First-principles data

DFT (r2SCAN) gives GaSiSbN$_4$ in No. 146 a calculated electronic band gap of 1.7 eV.

MVS predicts that KRhSe$_2$ in No. 166 (under uniaxial strain of +2% in the [0001] direction, other dimensions fixed) has a calculated electronic band gap of 1.1 eV.

rVV10 predicts that SiP$_4$Se$_7$ in No. 164 (remark: doubtful: the gap is so narrow that the bands may be crossed or inverted) has a calculated electronic band gap of 0.1 eV.

HSE06+D3(BJ) gives tantalum(IV) selenide in No. 166 (uniaxial strain ε = +1.6% along [1$\bar{1}$00]) a calculated electronic band gap of 0.0 eV. When unstrained TaSe2 (2H, P63/mmc) is measured, the band gap is 0 eV (a metal, no gap).

DFT (r2SCAN) gives K$_6$OSe$_2$ in No. 164 (under +4.5% shear between [1$\bar{1}$00] and [0001]) a calculated electronic band gap of 2.1 eV.

evGW@r2SCAN gives Ag$_2$TiCl$_6$ in No. 148 a calculated electronic band gap of 4.3 eV.

HSEsol gives NBT in No. 146 a calculated electronic band gap of 3.9 eV. Experimentally, Bi0.5Na0.5TiO3 (rhombohedral perovskite, R3c) has a band gap of 3.07 eV (powder, UV-vis absorption).

r2SCAN+D3(BJ) predicts that Mg$_3$Y$_2$LuN$_3$O$_3$ in No. 12 (same cell size and shape as Mg$_3$LuSc$_2$N$_3$O$_3$) has a calculated electronic band gap of 1.0 eV.

DFT (PBEsol) gives CoNi$_3$Si$_4$ in No. 26 (-3% isotropic strain within the (001) plane) a calculated electronic band gap of 0.0 eV.

DFT (PBEsol) gives Sc$_5$SiSe$_4$S in No. 12 (-3% biaxial (001) strain at constant perpendicular cell length) a calculated electronic band gap of 0.0 eV.

SCAN0 gives NiPdSn$_2$S$_6$ in No. 8 a calculated electronic band gap of 2.9 eV.

hybrid DFT (HSE06) predicts that WVTe$_4$ in No. 35 has a calculated electronic band gap of 0.0 eV.

HSE03 predicts that MgCdPt$_4$Ga$_2$ in No. 65 has a calculated electronic band gap of 0.0 eV.

HSE06+D3(BJ) gives TiMo$_2$S$_2$Se$_4$ in No. 156 (uniaxial strain ε = -3% along [1$\bar{1}$00]) a calculated electronic band gap of 0.0 eV.

DD-PBE0 predicts that NaAg$_2$GaCl$_6$ in No. 146 has a calculated electronic band gap of 4.2 eV.

hybrid DFT (HSE06) gives Ge3SnSeTe3 in R3m a calculated electronic band gap of 0.7 eV.